First-principles data

At the PBEsol level, Ga3Al3P2Bi4 [P3m1] shows a bulk modulus of 50 GPa.
According to PBEsol, CdHgZn6Se8 [P3m1] (remark: doubtful: the gap is so narrow that the bands may be inverted) has a hole effective mass m_h* harmonically averaged over directions of 0.176 m_e.
At the LDA level, Sn2PtSe6 [P-31m] shows a ΔE_f of -0.39 eV per atom.
At the PBEsol level, In6P2AsSb3 [P3m1] shows a G_H of 23.52 GPa, a VRH Young's modulus of 61.02 GPa, a C11 of 83.48 GPa, a C12 of 35.91 GPa, a C13 of 28.10 GPa and a C33 of 100.4 GPa.
According to SCAN, ZrTiRh [P4/nmm] (remark: doubtful: it includes the strain energy of another functional's geometry) has a ΔE_f of -0.65 eV per atom.
At the PBEsol+D3(BJ) level, lithium hydrogen sulfide (LiSH) [Ama2] (remark: doubtful: it relaxed to a cell whose proportions differ from the given one's by over 8%) shows a mean atomic volume of 14.4 Å³ per atom. Experiment gives it a volume of 15.90 Å³/atom (diffraction).
At the r2SCAN level, TaCoGe [F-43m] shows a mean atomic volume of 15.1 Å³ per atom.
According to PET-OMat-S (machine-learned potential), zinc-blende GeC [F-43m] has a mean atomic volume of 12.2 Å³ per atom.
At the r2SCAN level, La2YTl3S3TeSe2 [P1] shows a ΔE_f of -1.64 eV per atom.
At the PET-OMat-S (machine-learned potential) level, magnesium telluride (MgTe) [F-43m] shows an orientation-averaged phonon thermal conductivity at room temperature of 13.88 W/(m·K) and a lattice thermal conductivity (κ_xx + κ_yy + κ_zz)/3 at room temperature with one isotope per element of 14.36 W/(m·K).
According to r2SCAN+rVV10, tin ditelluride (SnTe2) [P-3m1] (remark: without LO-TO splitting) has a highest Γ-point phonon frequency of 161 cm^-1.
At the r2SCAN+D3(BJ) level, rock-salt silver(I) iodide shows a calculated E_g of 1.12 eV. When AgI (cubic) is measured, the band gap is 2.8 eV.
At the BEEF-vdW level, TeAsF [P3m1] (remark: without LO-TO splitting) shows a highest Γ-point phonon frequency of 252 cm^-1.
According to r2SCAN, Sn2Pb3Si3 [Amm2] has a ΔE_f of 0.30 eV per atom.
According to PET-OMAD-S (machine-learned potential), Ca2SnTe3 [Immm] (+2% [010] uniaxial strain) has a mean atomic volume of 31.9 Å³ per atom.
According to PET-OMat-S (machine-learned potential), ScZnAlO4 [R3m] (-3.6% uniaxial strain along [0001]) has a total energy per atom referenced to zero strain of 9.465 meV per atom and a tension-positive uniaxial stress of -7.372 GPa.